First-principles data

Formula & Symmetry & System & experiment & Functional & Remark & Result \\
\hline
ordered Hf0.5Zr0.25Ti0.25O2 & C222, orthorhombic & +4.5% (001) biaxial strain & - & GGA-PBEsol & - & length of lattice vector a 5.802 Å; b-axis lattice constant 10.78 Å; unit-cell parameter c 5.254 Å; theoretical density 6.306 g/cm^3; mean nearest-neighbour distance 2.011 Å; minimum distance from Ti to its nearest neighbors 1.961 Å \\
TaSiC2 & P3m1, trigonal & - & - & GGA-PBEsol & - & length of lattice vector a 3.193 Å; unit-cell parameter c 16.48 Å; theoretical density 7.978 g/cm^3; mean nearest-neighbour distance 1.959 Å; minimum distance from C to its nearest neighbors 1.899 Å; largest C–ligand distance in the first coordination shell 2.142 Å \\
ordered Ba0.5Sr0.5Sn0.75Si1.25 & Cm, monoclinic & -3% (001) biaxial strain & - & r²SCAN & - & length of lattice vector a 12.72 Å; b-axis lattice constant 4.135 Å; unit-cell parameter c 13.75 Å; theoretical density 4.717 g/cm^3; mean nearest-neighbour distance 2.745 Å; minimum distance from Ba to its nearest neighbors 3.142 Å \\
B4N3P & Pmm2, orthorhombic & ε_[010] = +1.2%, uniaxial & - & GGA-PBEsol & - & length of lattice vector a 2.712 Å; b-axis lattice constant 5.575 Å; unit-cell parameter c 3.834 Å; theoretical density 3.330 g/cm^3; mean nearest-neighbour distance 1.634 Å; minimum distance from N to its nearest neighbors 1.573 Å \\
ordered InP0.6As0.4 & R3m, rhombohedral & ε_[0001] = +1.5%, uniaxial & - & GGA-PBEsol & - & length of lattice vector a 4.202 Å; unit-cell parameter c 52.42 Å; theoretical density 5.075 g/cm^3; mean nearest-neighbour distance 2.580 Å; minimum distance from P to its nearest neighbors 2.564 Å; largest P–ligand distance in the first coordination shell 2.571 Å \\
Cu3Sn & Pmmn & - & a = 4.32, b = 5.49, c = 4.74 Å (diffraction, on the paper's own axes), density 8.9 g/cm³ (orthorhombic Cu3Ti type) & GGA-PBE & - & length of lattice vector a 4.333 Å; b-axis lattice constant 5.544 Å; unit-cell parameter c 4.878 Å; theoretical density 8.765 g/cm^3; mean nearest-neighbour distance 2.640 Å \\
SrCo4CrO7 & Cmc21, orthorhombic & - & - & PBE+U & - & length of lattice vector a 6.174 Å; b-axis lattice constant 10.42 Å; unit-cell parameter c 9.949 Å \\
Sb2SSeI2 & Pmn21, orthorhombic & -2% (001) biaxial strain & - & PBE+D3(BJ) & - & length of lattice vector a 4.000 Å; b-axis lattice constant 8.376 Å; unit-cell parameter c 10.46 Å; theoretical density 5.762 g/cm^3; mean nearest-neighbour distance 2.771 Å; minimum distance from I to its nearest neighbors 3.128 Å \\
Ir7Ni & C2/m, monoclinic & +1.2% (100) biaxial strain & - & GGA-PBEsol & - & length of lattice vector a 9.275 Å; b-axis lattice constant 5.440 Å; unit-cell parameter c 4.701 Å; theoretical density 20.90 g/cm^3; mean nearest-neighbour distance 2.681 Å; minimum distance from Ir to its nearest neighbors 2.677 Å \\
ordered K0.5Li0.5NbO3 & R3, rhombohedral & - & - & GGA-PBE & - & length of lattice vector a 5.642 Å; unit-cell parameter c 14.21 Å; theoretical density 4.168 g/cm^3; mean nearest-neighbour distance 1.984 Å \\
Li2PbNb2O7 & I4/mmm, tetragonal & - & - & GGA-PBE & - & length of lattice vector a 3.992 Å; unit-cell parameter c 18.37 Å; theoretical density 5.887 g/cm^3; mean nearest-neighbour distance 2.052 Å \\
RbKPtI6 & F-43m, cubic & - & - & GGA-PBEsol & - & length of lattice vector a 11.10 Å; theoretical density 5.247 g/cm^3; mean nearest-neighbour distance 2.948 Å \\
InGaMgO4 & R3m & +1% uniaxial strain along [0001] & - & GGA-PBEsol & - & length of lattice vector a 3.335 Å; unit-cell parameter c 25.56 Å; theoretical density 5.520 g/cm^3; mean nearest-neighbour distance 1.992 Å; minimum distance from Ga to its nearest neighbors 1.927 Å; largest Ga–ligand distance in the first coordination shell 1.968 Å \\
divanadium pentasulfide (V2S5) & Cmmm, orthorhombic & - & V2S5 (phase not stated): density 3 g/cm³ (288 to 298 K) & GGA-PBE & - & length of lattice vector a 4.616 Å; b-axis lattice constant 14.77 Å; unit-cell parameter c 4.513 Å; theoretical density 2.831 g/cm^3; mean nearest-neighbour distance 2.269 Å; minimum distance from S to its nearest neighbors 2.210 Å \\
ordered Ti0.5Zr0.5N & P4/mmm, tetragonal & at p = 4 GPa & - & GGA-PBE & - & length of lattice vector a 3.134 Å; unit-cell parameter c 4.420 Å; theoretical density 6.392 g/cm^3; mean nearest-neighbour distance 2.210 Å; minimum distance from N to its nearest neighbors 2.210 Å; largest N–ligand distance in the first coordination shell 2.216 Å \\
NaPbAs & P4/nmm, tetragonal & - & - & GGA-PBEsol & doubtful & length of lattice vector a 4.976 Å; unit-cell parameter c 7.180 Å \\
TaNbO5 & C2/m, monoclinic & at p = 6 GPa & - & GGA-PBEsol & - & length of lattice vector a 7.605 Å; b-axis lattice constant 7.638 Å; unit-cell parameter c 6.810 Å; theoretical density 6.275 g/cm^3; mean nearest-neighbour distance 1.903 Å; minimum distance from O to its nearest neighbors 1.873 Å \\
AgCu2AuSn2 & I4mm, tetragonal & at p = 3 GPa & - & GGA-PBEsol & - & length of lattice vector a 4.061 Å; unit-cell parameter c 12.58 Å; theoretical density 10.72 g/cm^3; mean nearest-neighbour distance 2.650 Å; minimum distance from Cu to its nearest neighbors 2.610 Å; largest Cu–ligand distance in the first coordination shell 2.872 Å \\
MAX-phase Ta2GaC & - & ε_[0001] = +0.5%, uniaxial & unstrained Ta2GaC (P63/mmc): a = 3.104, c = 13.57 Å (cell quoted from ICSD 617926), density 13.05 g/cm³ (theoretical density from lattice parameters) & GGA-PBE & - & length of lattice vector a 3.117 Å; unit-cell parameter c 13.70 Å; theoretical density 12.79 g/cm^3; mean nearest-neighbour distance 2.346 Å; minimum distance from C to its nearest neighbors 2.183 Å; largest C–ligand distance in the first coordination shell 2.183 Å \\
KAlSiO4 & P31c & -3% biaxial strain in the (0001) plane & unstrained KAlSiO4 (phase not stated): density 2.5 g/cm³; unstrained KAlSiO4 (trigonal kalsilite, stuffed tridymite type, P31c): a = 5.16, c = 8.71 Å (diffraction) & GGA-PBEsol & - & length of lattice vector a 5.003 Å; unit-cell parameter c 8.896 Å; theoretical density 2.724 g/cm^3; mean nearest-neighbour distance 1.819 Å; minimum distance from Al to its nearest neighbors 1.743 Å; largest Al–ligand distance in the first coordination shell 1.744 Å \\
In3Al3P4As2 & Cm, monoclinic & -0.8% (010) biaxial strain & - & GGA-PBEsol & - & length of lattice vector a 14.91 Å; b-axis lattice constant 4.080 Å; unit-cell parameter c 9.583 Å; theoretical density 4.139 g/cm^3; mean nearest-neighbour distance 2.416 Å; minimum distance from P to its nearest neighbors 2.349 Å \\
Au8O3S & P-42m, tetragonal & -1.6% (001) biaxial strain & - & GGA-PBEsol & - & length of lattice vector a 4.704 Å; unit-cell parameter c 10.07 Å; theoretical density 12.34 g/cm^3; mean nearest-neighbour distance 2.057 Å; minimum distance from S to its nearest neighbors 2.225 Å; largest S–ligand distance in the first coordination shell 2.225 Å \\
bismuth (Bi) & P4/nmm, tetragonal & - & Bi (R-3m): density 9.808 g/cm³ (298 K) & GGA-PBEsol & - & length of lattice vector a 4.529 Å; unit-cell parameter c 3.244 Å; theoretical density 10.43 g/cm^3; mean nearest-neighbour distance 3.221 Å \\
CoAgAs4 & P21/c & - & - & GGA-PBE & - & length of lattice vector a 6.041 Å; b-axis lattice constant 5.995 Å; unit-cell parameter c 5.988 Å; theoretical density 7.144 g/cm^3; mean nearest-neighbour distance 2.398 Å; β (conventional cell) 90.28 degrees \\